Au3CsS2 (P-3m1, trigonal) by HSE06 → volume 32.8 Å³ per atom; vs observed: volume 28.11 Å³/atom (diffraction)
Nb2Pd (I4/mcm, tetragonal), -2.4% biaxial strain parallel to (001) by optB86b-vdW → volume 16.8 Å³ per atom
InCdBiCl6 (P312) by HSE06 → volume 33.1 Å³ per atom
Au2BaInZn (I-4m2, tetragonal) by HSE12s+SOC → volume 24.9 Å³ per atom